{"compound": "NbTcB", "space_group": "P-62m", "method": "r2SCAN", "volume [Å³/atom]": 12.4}
{"compound": "Sr2UZrO6", "space_group": "P21/c", "method": "r2SCAN+U", "volume [Å³/atom]": 15.0}
{"compound": "PdSi2", "space_group": "Fm-3m", "method": "r2SCAN", "volume [Å³/atom]": 16.0}
{"compound": "TlCoO2", "space_group": "I-42d", "method": "r2SCAN+U", "volume [Å³/atom]": 15.7}
{"compound": "TiRe2Al", "space_group": "Fm-3m", "method": "r2SCAN", "volume [Å³/atom]": 14.6}
{"compound": "LiCoGe", "space_group": "Pnma", "method": "r2SCAN", "volume [Å³/atom]": 13.7}
{"compound": "lutetium cobalt oxide (LuCoO3)", "space_group": "Pnma", "experiment": "volume 10.01 Å³/atom (diffraction)", "method": "r2SCAN+U+rVV10", "volume [Å³/atom]": 11.6}
{"compound": "Fr2ThCdPo4", "space_group": "C2", "method": "r2SCAN+rVV10", "volume [Å³/atom]": 49.1}
{"compound": "Cr2ReOsB2", "space_group": "Fmm2", "method": "r2SCAN", "volume [Å³/atom]": 10.7}
{"compound": "CoAlO3", "space_group": "R32", "method": "r2SCAN", "volume [Å³/atom]": 8.5}
{"compound": "TlUOBr4", "space_group": "C2/m", "method": "r2SCAN+rVV10", "volume [Å³/atom]": 29.8}
{"compound": "2H-YCuO2", "space_group": "P63/mmc", "method": "r2SCAN", "volume [Å³/atom]": 15.3}
{"compound": "gadolinium orthoborate (GdBO3)", "space_group": "P21/m", "experiment": "GdBO3 (P63/mmc): volume 12.60 Å³/atom (diffraction)", "method": "r2SCAN", "volume [Å³/atom]": 11.5}
{"compound": "BeSiP2", "space_group": "I-42d", "method": "PBE", "volume [Å³/atom]": 16.8}
{"compound": "Cs3VBr2Cl3", "space_group": "Cmcm", "method": "r2SCAN+U", "volume [Å³/atom]": 35.2}
{"compound": "ZrZnAl2", "space_group": "P4/mmm", "method": "r2SCAN", "volume [Å³/atom]": 16.7}